Calculated properties

C6H16CoN10O8 in P-1 (+1.2% biaxial strain in the (001) plane) was studied in HSE06+D3, where its largest spin moment on one atom equals 2.757 μB. Within HSE06 hybrid DFT, TiVMo2O6 in R3 (remark: doubtful) is found to have a largest spin moment on one atom of 2.029 μB. H$_4$MnBi$_3$NS$_6$ in R3, #146 was studied in HISS, where its largest spin moment on one atom equals 4.658 μB. Within HISS, HfZr$_2$VN$_4$ in Cm, #8 is found to have a largest spin moment on one atom of 2.039 μB. C14H16Cu2N8S4 in P-1 (at 2 GPa) was studied in DFT-LDA, where its largest spin moment on one atom equals 0.411 μB. Na$_2$NiSnO$_4$ in P2/m, #10 (120° spiral magnetic order) was studied in HSE06 hybrid DFT, where its largest spin moment on one atom equals 1.704 μB and its energy relative to the parallel start equals -2.108 meV per Ni atom. tetragonal strontium nickel tungstate was studied in PBEsol+U, where its largest spin moment on one atom equals 1.774 μB. As measured, it has an ordered moment of 1.9 μB (tetragonal B-site ordered double perovskite, for Ni, 1.5 K, neutron powder diffraction). Within LC-ωPBE, oxygen (O) in P4$_1$2$_1$2, #92 (at 6 GPa) is found to have a largest spin moment on one atom of 0.828 μB. Rb$_3$MnO$_4$ in I$\bar{4}$2m, #121 (at 0.5 GPa) was studied in mBEEF, where its largest spin moment on one atom equals 1.683 μB. MnGa$_2$SbO$_8$ in Cmmm, #65 (at 5 GPa) was studied in HSEsol, where its largest spin moment on one atom equals 2.601 μB. rambergite (manganese sulfide) (at 3 GPa) was studied in r2SCAN meta-GGA (remark: not the ground state), where its largest spin moment on one atom equals 4.238 μB. Experiment gives MnS (wurtzite, P63mc) at ambient pressure an ordered moment of 5 μB (for Mn). Within mBEEF, Rb$_2$MnFeC$_6$N$_6$ in Fm$\bar{3}$m, #225 (using the Cs$_2$MnFeC$_6$N$_6$ cell parameters) (remark: doubtful: a control may not isolate what it is meant to, or may not be quite as described) is found to have a largest spin moment on one atom of 4.433 μB. Within HSE06 hybrid DFT, vanadium ditelluride (VTe$_2$) in P$\bar{6}$m2, #187 (using the MoTe$_2$ cell parameters) is found to have a largest spin moment on one atom of 1.436 μB. Mg$_2$MoInO$_6$ in R3, #146 (+1% equibiaxial strain in (0001)) was studied in SCAN, where its largest spin moment on one atom equals 0.858 μB. Within GGA-PBEsol, MgMn$_2$Hg$_2$Te$_5$ in Cm, #8 is found to have a largest spin moment on one atom of 4.211 μB. Within r²SCAN+rVV10, manganese triiodide (MnI$_3$) in P6$_3$/mcm, #193 (↑↑ spin arrangement) is found to have a largest spin moment on one atom of 4.060 μB.